| compound | symmetry | case | theory | remark | result | measured |
|---|---|---|---|---|---|---|
| Mo1 Pt4 V1 | #47 | - | r2SCAN meta-GGA | - | lattice constant a 2.739 Å; length of lattice vector b 3.900 Å; unit cell dimension c 8.318 Å; volumetric mass density 17.33 g/cm³; mean nearest-neighbour (NN) spacing 2.713 Å; mean nearest-neighbour (NN) distance of vanadium for a coordination number of 12 2.742 Å | - |
| O2 Sc1 Sn1 (112̄0) | #166 | film thickness 4.8 Å | MACE-MPA-0 (machine-learned potential) | - | surface energy σ 1.1 J/m^2 | - |
| L12 Pt₃Ag | #221 | lead substitutional on silver (Pb_Ag), sublattice concentration 1/8 | HSE06 hybrid DFT | - | density of states within about 0.4 eV of the Fermi energy 0.614 states/eV per atom | - |
| blue gold (AuIn₂) | - | - | HSEsol | doubtful | density of states within about 0.4 eV of the Fermi energy 0.249 states/eV per atom | - |
| Ga3 Pd1 Rh2 Sc3 | #157 | neutral palladium on the scandium site (Pd_Sc), 27-atom simulation cell, with respect to the elemental phases | PET-OMat-S (machine-learned potential) | - | defect formation energy 1.3 eV | - |
| Br1 H1 O1 Sr1 (112̄0) | #186 | film thickness 6.2 Å | HSE06 hybrid DFT | - | surface energy σ 0.4 J/m^2 | - |
| Al1 Fe3 | #225 | hafnium substitutional on aluminum (Hf_Al), sublattice concentration 1/8 | GGA-PBEsol | - | substitutional energy 0.8 eV | - |
| Ti4Ta3NbC8 | P-1 | B substituting for C (site 4 of 4), 1 in 16 | SOGGA11 | - | density of states within about 0.4 eV of the Fermi energy 0.296 states/eV per atom | - |
| orthorhombic BiMnO₃ (100) | - | film thickness 11.2 Å | HISS | doubtful: this k-mesh is coarse for a metal | electron affinity (EA) 4.2 eV | - |
| Mo3 Ta2 | #139 | rhenium substitutional on molybdenum (Re_Mo) (14-fold site), sublattice concentration 1/15 | r2SCAN meta-GGA | - | density of states within about 0.4 eV of the Fermi energy 0.490 states/eV per atom | - |
| Mn1 Pt2 Zr1 (100) | #139 | film thickness 12.0 Å | HSE06 hybrid DFT | - | density of states within about 0.2 eV of the Fermi energy 0.405 states/eV per atom; near-E_F spin polarization -18.70 %; highest spin magnetic moment among all atomic sites 4.696 μ_B | - |
| Cu4 Ga8 Y1 | #12 | - | GAM | - | density of states within about 0.4 eV of the Fermi energy 0.284 states/eV per atom | - |
| Cs2Mn3Te4 | Ibam | neutral Te vacancy, 36-atom cell, from the pure elements | PET-OMat-S (machine-learned potential) | not the ground state | defect formation energy 2.9 eV | - |
| Co1 Pd3 | #123 | - | GGA-PBEsol | - | density of states within about 0.2 eV of the Fermi energy 1.027 states/eV per atom; mean carrier speed at the Fermi energy 3.548 10⁵ m/s; near-E_F spin polarization -53.69 %; highest spin magnetic moment among all atomic sites 2.060 μ_B | Co1 Pd3 (alloy, Fm-3m): ordered moment 2 μB (for Co, neutron diffuse scattering) |
| N6 V1 W5 | #187 | neutral vacant tungsten site (Va_W) (site 2 of 3), 48-atom simulation cell, with respect to the elemental phases | r2SCAN+SOC | doubtful: it includes the strain energy of another functional's geometry | defect formation energy -2.9 eV | - |
| Nb5 Si4 | #193 | germanium substitutional on silicon (Ge_Si) (8-fold site), sublattice concentration 1/16 | GGA-PBEsol | - | substitutional energy 0.6 eV | - |
| PdZrMoSe6 | Cm | sheet, 1 layer | DFT-LDA | doubtful | electron work function 5.7 eV | - |
| MnPd2O6 | P-31m | sheet, 2 layers | DFT-LDA | - | E_vac − E_VBM 7.7 eV | - |
| Mg1 Sn1 Ta1 Zn1 | #2 | - | PET-MAD-S 1.6 (machine-learned potential) | - | volume 18 Å³ per atom | - |
| calcite-type InBO3 | R-3c | - | DFT-LDA | - | directionally averaged hole effective mass (harmonic mean) 1.518 m0 | - |
| Nb4 Rh1 Ta3 (110) | #123 | film thickness 6.9 Å | PET-OMat-S (machine-learned potential) | - | surface energy σ 2.1 J/m^2 | - |
| Cu1 H2 Ti2 (100) | #139 | film thickness 6.2 Å | GGA-PBEsol | - | density of states within about 0.2 eV of the Fermi energy 0.650 states/eV per atom | - |
| Co3Ru3Ge2Si | P-62m | - | r2SCAN meta-GGA | - | theoretical band gap 0.0 eV | - |
| K2 S4 Sb1 Y1 | #10 | neutral copper in an interstitial position (Cuᵢ), 32-atom host supercell | DD-r2SCANH | doubtful | theoretical widest band gap in the vicinity of the Fermi level 1.391 eV | - |
| C2 Sn1 Ti6 Tl1 | #225 | - | GGA-PBEsol | - | density of states within about 0.4 eV of the Fermi energy 0.871 states/eV per atom; Hill shear modulus 81.93 GPa; Hill-averaged Young's modulus 210.2 GPa; maximum zone-centre vibrational frequency of the computational cell 647.1 1/cm; alloy formation enthalpy from the Pm3̄m parent compounds Ti₃SnC and Ti₃TlC -9.685 meV per atom; Poisson's ratio (Voigt–Reuss–Hill average) 0.283 | - |
| NbPt6Sn | P4/mmm | neutral H interstitial, 32-atom cell, from the pure elements | r2SCAN meta-GGA | - | defect formation energy 1.0 eV | - |
| Fe1 Ge8 Y4 | #25 | silicon substitutional on germanium (Si_Ge) (site 1 of 8), sublattice concentration 1/16 | r2SCAN meta-GGA | - | lattice constant a 3.967 Å; length of lattice vector b 4.121 Å; unit cell dimension c 16.28 Å; average nearest-neighbor distance at the 8-coordinate dopant site 2.964 Å; volumetric strain based on volume per atom -0.347 % | - |
| Ge2 Ti3 Zr1 | #42 | - | rMS-RPBEl | doubtful: it includes the strain energy of another functional's geometry | enthalpy of formation -0.6 eV/atom | - |
| C49 ZrSi₂ | - | - | HSE06 hybrid DFT | - | density of states within about 0.4 eV of the Fermi energy 0.221 states/eV per atom | - |
| Fe3 Mn1 Pd1 Pt1 (110) | #25 | film thickness 6.4 Å | vdW-DF | - | electron work function 4.5 eV | - |
| As1 Ga4 P3 | #9 | neutral hydrogen in an interstitial position (Hᵢ), 32-atom simulation cell, with respect to the elemental phases | HSE06 hybrid DFT | doubtful: it includes the strain energy of another functional's geometry | defect formation energy 2.3 eV | - |
| Ba1 Ga2 La1 Pd2 (112̄0) | #164 | film thickness 6.8 Å | BEEF-vdW | - | density of states within about 0.2 eV of the Fermi energy 0.752 states/eV per atom | - |